First-principles data

BiAlO3 (bismuth aluminum oxide) [R3m], under biaxial strain of +1% in the (0001) plane by HSE06@PBE → calculated band gap E_g 4.01 eV
Pb2MoO5 (lead molybdenum oxide) [C2/m], uniaxially strained by +3% along [100] by optB88-vdW → average volume per atom 18.4 Å³/atom [expt.: unstrained Pb2MoO5 (C2/m): volume = 17.19 Å³/atom (293 K, diffraction)]
Nb2WVO8 [Cmm2], -4.5% biaxial strain in the (001) plane, other dimensions held by PBEsol (remark: doubtful) → total energy per atom referenced to zero strain 95.32 meV atom⁻¹, average in-plane stress (tensile positive) -31.61 GPa
Cu2S (copper sulfide) [Pn-3m] by PET-MAD-S 1.6 (machine-learned potential) → minimum optical phonon frequency ω_min at the Γ point (imaginary modes negative) -45.13 1/cm
Ta2S5 [Cmmm] by r²SCAN → density of states N(E) averaged over approximately E_F ± 0.2 eV 0.502 states/eV per atom
IrRhAl2 intermetallic [P4/mmm] by revTPSS → calculated band gap E_g 0.00 eV
NiCuAl [I-4m2] by PBE → average volume per atom 14.4 Å³/atom
Ga4AlP2Bi3 [R3m] by LDA → average volume per atom 26.1 Å³/atom
HfW2TiO8 (hafnium tungsten titanium oxide) [Pm], uniaxially strained by -3% along [010] by PET-OMat-S (machine-learned potential) (remark: doubtful: it relaxed to a cell whose proportions differ from the given one's by over 8%) → average volume per atom 11.9 Å³/atom
beta-TaNO [P21/c] by GLLB-SC → effective mass of electrons 1.01 m_0
AgZn2GaS4 (silver zinc gallium sulfide) [Pmn21], fixed AgCd2GaS4 cell by PBEsol → average nearest-neighbor distance ⟨d_NN⟩ 2.411 angstrom, ⟨d⟩ from the Zn site to its 4 NNs 2.431 angstrom
Sr2FeVO6 (strontium iron vanadium oxide) [P4/mmm] by PBE+U → net spin moment 0.50 μB/atom
Tl2LiFeF6 (thallium lithium iron fluoride) [P-3m1] by r²SCAN → max. atomic spin moment m_s 4.231 Bohr magnetons
rock-salt ScN [Fm-3m] by PBE → average volume per atom 11.5 Å³/atom [expt.: volume = 10.94 Å³/atom (diffraction)]
RbVCl3 (rubidium vanadium chloride) [P63/mmc] by PBEsol → max. atomic spin moment m_s 2.491 Bohr magnetons [expt.: ordered moment = 2.31 μB (for V, extrapolated to 0 K, by neutron scattering)]
TaWS2Se2 [P3m1], -4.5% biaxial strain in the (0001) plane by PBE → calculated band gap E_g 0.00 eV